Simulation summary

| formula | symmetry | case | method | remark | average volume per atom [A^3/atom] | observed |
|---|---|---|---|---|---|---|
| NaCl-type MnTe | - | - | PET-OMat-S (machine-learned potential) | not the ground state | 24 | volume = 26.73 Å³/atom (diffraction) |
| trigonal InGa3Se4 | P3m1 | +1% biaxial strain in the (0001) plane | PBE+D3(BJ) | - | 26 | - |
| antiperovskite Fe3RhN | - | - | CHGNet 0.3.0 (machine-learned potential) | - | 11 | - |
| orthorhombic MnPtNi2 | Pmm2 | +2% biaxial strain in the (001) plane | DFT-PBEsol | - | 13 | - |
| TlSe | P63/mmc | started as wurtzite | DFT (LDA) | - | 31 | TlSe (I4/mcm): volume = 28.02 Å³/atom (diffraction) |
| monoclinic LiNiP2O7 | C2 | - | DFT-r2SCAN | - | 10 | - |
| monoclinic Hg3S2Te | C2 | - | PBE+D3(BJ) | - | 26 | - |
| RuCoIrPtSi8 | Pmm2 | +2.4% biaxial strain in the (001) plane | PET-OMat-S (machine-learned potential) | - | 15 | - |
| monoclinic Hf2TiS3Se3 | Cm | - | r2SCAN+D3(BJ) | - | 23 | - |
| ScInGa2O6 | P-3m1 | +1% biaxial strain in the (0001) plane | PET-MAD-S 1.6 (machine-learned potential) | - | 11 | - |
| trigonal Al3PAs2 | P3m1 | - | RPBE | - | 23 | - |
| Ge4SSe3 | Pm | +2.4% uniaxial strain along [100] | DFT (LDA) | - | 21 | - |
| tetragonal Ru2Ge3 | P-4c2 | +1.5% biaxial strain in the (001) plane | DFT-r2SCAN | - | 16 | unstrained Ru2Ge3 (P-4c2): volume = 14.76 Å³/atom (diffraction) |
| orthorhombic Sc2AlInN4 | Imma | - | PET-OMat-S (machine-learned potential) | - | 11 | - |
| cubic Mg2Pb | Fm-3m | at 2 GPa | SevenNet-0 (machine-learned potential) | - | 26 | Mg2Pb (Fm-3m) at ambient pressure: volume = 26.38 Å³/atom (293 K, diffraction) |
| tetragonal Mo5Ge3 | I4/mcm | - | PET-MAD-S 1.6 (machine-learned potential) | - | 15 | - |
| hexagonal ScAuSi | P-6m2 | - | DFT-r2SCAN | - | 18 | volume = 17.42 Å³/atom (diffraction) |
| SnPbSe2 | R-3m | -3.6% biaxial strain in the (10-10) plane | DFT-r2SCAN | - | 27 | - |
| trigonal PbGe7 | P3m1 | - | DFT-PBE | - | 26 | - |
| 19H-SiC | - | +0.75% biaxial strain in the (11-20) plane | DFT-r2SCAN | - | 10 | unstrained SiC (P3m1): volume = 10.34 Å³/atom (diffraction) |
| monoclinic Ni2GeSi | P21/c | - | DFT-PBE | - | 13 | - |
| magnetite (Fe3O4) | Fd-3m | - | SevenNet-0 (machine-learned potential) | - | 11 | volume = 10.57 Å³/atom (diffraction) |
| trigonal YLuO3 | P3m1 | -1% biaxial strain in the (0001) plane | DFT-PBE | - | 13 | - |
| rhombohedral AgIn | R-3m | - | MACE-MPA-0 (machine-learned potential) | - | 22 | - |